DFT results

When monoclinic Sn3S2Se4 (C2/m) (+1% biaxial strain parallel to (100)) is calculated with PBE+D3(BJ), the E_strain is 0.951 meV per atom and the average in-plane stress (tensile positive) is 0.691 GPa.
We ran DFT (PBEsol) on monoclinic In2GaPAs2 (Cm) (+0.5% strain applied along the [001] axis) and found that its lattice parameter a is 18.05 Å, its lattice constant b is 4.154 Å, its unit-cell edge length c is 8.357 Å, its crystallographic density Dx is 5.233 g/cm³, its mean nearest-neighbor separation is 2.481 Å and its minimum first-shell coordination distance d_min of As is 2.468 Å.
We ran DFT (PBE) on monoclinic CoNi3Ge2Si2 (Pm) (+3% biaxial strain parallel to (001)) and found that its calculated E_gap is 0.00 eV.
When rhombohedral Sn3PO4F3 (R3) (+0.5% biaxial strain parallel to (0001)) is calculated with HSE06@PBE, the calculated Eg^dir is 5.050 eV. Measurements on Sn3PO4F3 (R3) find an optical gap of 4.31 eV (at room temperature, by diffuse reflectance, on a powder).
When tetragonal RuNiSi2 (P4/mmm) is calculated with DFT (PBEsol), the lattice parameter a is 2.913 Å, the unit-cell edge length c is 5.533 Å, the crystallographic density Dx is 7.636 g/cm³ and the mean nearest-neighbor separation is 2.459 Å.
When orthorhombic Co3NiSi8 (Pmmm) is calculated with DFT (r2SCAN), the electronic density of states near the Fermi level (within about 0.4 eV) is 0.245 states/eV per atom.
When Ti3Ni3Al2 (Pm) is calculated with WC, the calculated E_gap is 0.00 eV.
When orthorhombic ZnNiCd2F8 (Immm) is calculated with PET-OMat-S (machine-learned potential), the Voigt–Reuss–Hill shear modulus is 26.26 GPa and the E_Hill is 71.72 GPa.